Calculated properties

cubic LaFe₄Sb₁₂ [Im3̄, No. 204] by BLYP => bulk elastic modulus 68 GPa; vs experiment: bulk modulus 89 GPa (skutterudite, 298 K, 99% dense)
orthorhombic gadolinium orthoferrite [Pnma, No. 62] by rVV10 => bulk elastic modulus 168 GPa; vs experiment: bulk modulus 182 GPa (GdFeO3-type perovskite, isothermal, from high-pressure compression)
B20 iron monosilicide by HSE06 => bulk elastic modulus 150 GPa; vs experiment: bulk modulus 160 GPa (B20, powder, neutron diffraction)
half-Heusler HfCoSb by PBE+U => bulk elastic modulus 142 GPa
zinc-blende cadmium telluride [F4̄3m, No. 216] by RPBE => bulk elastic modulus 30 GPa; vs experiment: bulk modulus 42.4 GPa (zincblende)
orthorhombic PbBi₂S₄ [Pnma, No. 62] by r2SCAN+D4, Reuss's bound, as under hydrostatic pressure => bulk elastic modulus 20 GPa; vs experiment: bulk modulus 43.9 GPa (galenobismutite, single crystal, single-crystal X-ray diffraction)
cubic Laves phase HfV₂ by r2SCAN => bulk elastic modulus 118 GPa; vs experiment: bulk modulus 117 GPa (sound velocity)
AlB2-type magnesium diboride by AM05 => bulk elastic modulus 152 GPa; vs experiment: bulk modulus 142.5 GPa (ceramic, resonant ultrasound spectroscopy)